{"compound": "ordered Sc₀.₅In₀.₅N", "space_group": "No. 123", "method": "HSE06", "calculated band gap [eV]": 1.70}
{"compound": "ordered Sn₀.₅Ge₀.₅Te", "space_group": "No. 8", "method": "r2SCAN", "calculated band gap [eV]": 0.51}
{"compound": "Sn2STe", "space_group": "P4/mmm", "method": "HSE06", "remark": "doubtful: the step to a band edge, which was taken from another method's bands, may not hold here", "calculated band gap [eV]": 0.00}
{"compound": "tin monoxide (SnO)", "space_group": "No. 225", "experiment": "SnO (P4/nmm): band gap 0.7 eV", "method": "PBEsol", "calculated band gap [eV]": 0.00}
{"compound": "thortveitite-type Mg2As2O7", "space_group": "C2/m", "system": "+1.6% uniaxial strain along [100]", "method": "HSE06@PBE", "calculated band gap [eV]": 5.13}
{"compound": "zinc silicon nitride (ZnSiN₂)", "space_group": "No. 156", "system": "+2.25% biaxial strain parallel to (0001)", "method": "GW (G₀W₀@PBE)", "calculated band gap [eV]": 1.22}
{"compound": "L12 Pt₃Ti", "space_group": "No. 221", "system": "-0.5% biaxial strain parallel to (110)", "method": "PBEsol", "calculated band gap [eV]": 0.00}
{"compound": "BaHgF4", "space_group": "R-3m", "method": "GW (G₀W₀@PBE)", "calculated band gap [eV]": 4.33}
{"compound": "MgCdTe2", "space_group": "R3m", "system": "+0.75% biaxial strain in the (0001) plane", "method": "PBE", "calculated band gap [eV]": 1.34}
{"compound": "FeLiN", "space_group": "No. 186", "method": "rSCAN", "remark": "doubtful: the k-points may have missed a band edge, or a crossing of bands", "calculated band gap [eV]": 0.26}
{"compound": "gamma-alane", "system": "under biaxial strain of -4.5% in the (010) plane, other dimensions fixed", "experiment": "unstrained AlH3 (R-3c): optical gap 3.72 eV (powder, UV-vis diffuse reflectance absorption edge)", "method": "HSE06@PBE", "calculated band gap [eV]": 4.44}
{"compound": "ordered AgTa₀.₅Nb₀.₅O₃", "space_group": "No. 146", "system": "+1.5% biaxial strain parallel to (0001)", "method": "PBEsol", "calculated band gap [eV]": 1.89}
{"compound": "MnNbC", "space_group": "No. 30", "system": "+2.4% axial strain in the [001] direction", "method": "PBEsol", "calculated band gap [eV]": 0.00}
{"compound": "TiCdO₂Te", "space_group": "No. 123", "method": "PBEsol", "calculated band gap [eV]": 0.00}
{"compound": "ordered NbMoS₂.₅Se₁.₅", "system": "free-standing 2D crystal, under an in-plane biaxial strain of +1%", "method": "PBE", "calculated band gap [eV]": 0.00}
{"compound": "HfSnO4", "space_group": "R-3m", "method": "LDA", "calculated band gap [eV]": 2.19}